| Formula | Symmetry | System | Method | Remark | Result | measured |
|---|---|---|---|---|---|---|
| CaHgCl4 | P-1 | - | r2SCAN+rVV10 | - | calculated density 3.93 g/cm³; energy above the convex hull of competing phases 42 meV atom⁻¹; cohesion energy 3.15 eV/atom | - |
| SrRhPb3 | No. 107 | - | DFT (PBEsol) | - | calculated density 9.71 g/cm³; density of states at the Fermi level 0.39 per eV per atom | - |
| Zr3V2Si3 | No. 193 | - | DFT (PBEsol) | - | formation energy per atom -0.81 eV/atom | - |
| BaIrP | No. 198 | - | isotropic Eliashberg theory in PBEsol | - | isotropic Eliashberg T_c 0.0 K | - |
| Ta2Be | I4/mcm | - | r2SCAN meta-GGA | - | magnetization M 0.00 μB per atom | - |
| Ac2RuZn | No. 38 | - | DFT (PBEsol) | - | atomic volume 26.7 Å3/atom | - |
| NaTaO3 | R3c | - | r2SCAN, of the electrons alone, at long wavelengths | - | Δn 0.001; refractive index 2.150 | - |
| SrMgSi3 | No. 107 | wavelength: 300, thickness: 10 | DFT (PBEsol) | - | CIE 1976 colour parameter b* -2; metric chroma (C*) 5; solar-weighted absorptance of a planar surface 35 %; visible light transmittance of a film 10 nm thick 19 %; spectral width of the hyperbolic region 0.74 eV; reflectance difference between polarizations at 300 nm 22 points | - |
| NaZrS2 | R-3m | - | r2SCAN+rVV10, from the optical spectrum | - | free-carrier plasma frequency ω_p 3.99 eV | - |
| Lu4PtTe4 | No. 215 | - | r2SCAN+rVV10 | - | solar-weighted absorptance of a planar surface 55 % | - |
| BaNdGaO4 | No. 19 | - | r2SCAN meta-GGA | without LO-TO splitting | ω_max(Γ) 705 cm-1 | - |
| BaPtN | No. 131 | - | phonons alone in r2SCAN, at 300 K | - | electron MFP at 300 K from r²SCAN 31.9 nm | - |
| TaNbS4 | No. 187 | wavelength: 633, thickness: 10 | r2SCAN meta-GGA | - | smallest principal plasma frequency ħω_p 2.09 eV; power reflection coefficient at 633 nm 23 %; localised surface plasmon Q factor (−ε_1/ε_2) for 633 nm light 0.00; CIELAB L* 57; a* 2; CIE 1976 colour parameter b* -11 | - |
| LiNbO3-type zinc metatitanate | - | temperature: 300 | r2SCAN meta-GGA | - | r2SCAN-BTE phonon thermal conductivity at 300 K, maximised over all directions 5.63 W/(m K); κ_lat along the lowest-conductivity axis (T = 300 K, BTE, r²SCAN) 5.07 W/(m K); r2SCAN Boltzmann-transport lattice thermal conductivity anisotropy (highest/lowest direction) at 300 K 1.11; mean κ_lat at 300 K with no phonon–isotope scattering (r2SCAN phonon BTE) 5.30 W/(m K); ⟨Γ/ω⟩ (phonon BTE, r2SCAN, 300 K) 3.4 %; fraction of the phonon thermal conductivity carried by interband tunneling at 300 K (r2SCAN BTE) 11 % | - |
| HgZn2(PO4)2 | No. 2 | - | HSE06 hybrid DFT | - | theoretical band gap E_g 4.72 eV | - |
| KMg2In4 | No. 65 | - | DFT (PBE) | - | formation energy per atom -0.09 eV/atom | - |
| Sr2LaN2 | P-3m1 | - | r2SCAN+rVV10 | - | formation energy per atom -1.06 eV/atom | - |
| BaPb2Sb2As2 | R-3m | - | r2SCAN meta-GGA | - | formation energy per atom -0.51 eV/atom | - |
| KAcSiTe4 | No. 4 | - | r2SCAN+rVV10 | - | calculated density 5.18 g/cm³; energy above the convex hull of competing phases 0 meV atom⁻¹; cohesion energy 3.87 eV/atom | - |
| SrAcPt2P2 | No. 4 | - | r2SCAN meta-GGA | - | root-mean-square Fermi speed ⟨v_F²⟩^(1/2) 3.20 10⁵ m/s | - |
| orthorhombic antimony(III) selenide | No. 62 | - | r2SCAN+rVV10 | - | atomic volume 27.8 Å3/atom | volume 26.92 Å³/atom (diffraction) |
| Heusler LiAg2In | - | - | r2SCAN, for the best-conducting or the mean polarisation | - | lowest plasmon energy (best-conducting or mean polarization) 2.60 eV | - |
| TaNbSe2Cl2 | Pmn21 | - | optB86b-vdW | - | magnetization M 0.00 μB per atom | - |
| TlSeH | I4/m | - | r2SCAN meta-GGA | - | hole effective mass in the heaviest direction 0.50 m0; VB1–VB2 splitting at the VBM 0.57 eV; minimum energy separation to the next conduction band for states near the CBM 0.00 eV; minimum VB1–VB2 splitting over states near the VBM 0.53 eV; energy of the lowest opposite-spin conduction state above the conduction band minimum 0.00 eV; abs(E_v↑ − E_v↓) 0.00 eV | - |
| caesium hexafluorobismuthate (CsBiF6) | No. 65 | - | a learned potential, harmonic, on a structure that the potential relaxed and DFT didn't | - | lowest Γ-point optical phonon frequency from a machine-learned potential (negative if imaginary) -43 cm-1; highest zone-centre mode wavenumber from an ML force field neglecting LO/TO splitting 604 cm-1; lowest cell-doubling zone-boundary phonon frequency (MLIP, imaginary modes shown as negative) -51 cm-1; largest imaginary phonon frequency from a machine-learning potential (given as negative, 0 if none) -51 cm-1; maximum phonon frequency (machine-learning potential) 625 cm-1 | - |
| CaHgC4 | No. 191 | - | r2SCAN, from the optical spectrum | - | free-carrier plasma frequency ω_p 3.71 eV | - |
| sodium hexachloropalladate (Na2PdCl6) | No. 148 | - | HSE06 hybrid DFT | - | theoretical band gap E_g 2.51 eV | - |
| monoclinic lithium metazirconate | No. 15 | - | the Bethe-Salpeter equation (on r2SCAN's bands) | - | S_1 exciton binding energy (BSE) 0.625 eV; energy offset ΔE of the lowest optically bright exciton from the lowest singlet state 0.000 meV; E(first non-dark singlet) − E(S_1) 0.000 meV; total oscillator strength density of the lowest-lying bright exciton 0.46 per nm³; oscillator strength of the first bright exciton along its strongest polarization direction 1.4 per nm³; exciton singlet–triplet splitting 101.2 meV | - |
| In2GaAlSe6 | Pm | - | r2SCAN+rVV10 | - | formation energy per atom -0.74 eV/atom | - |
| BeC7N2 | No. 119 | - | r2SCAN meta-GGA | - | formation energy per atom -0.05 eV/atom | - |
| PdGaAl | No. 62 | wavelength: 633, thickness: 10 | PBEsol, for the best-conducting or the mean polarisation | - | lowest plasmon energy (best-conducting or mean polarization) 15.85 eV | - |
| Cs12Zr6AsF33 | P1 | - | r2SCAN meta-GGA | - | calculated density 4.34 g/cm³; cohesion energy 4.97 eV/atom | - |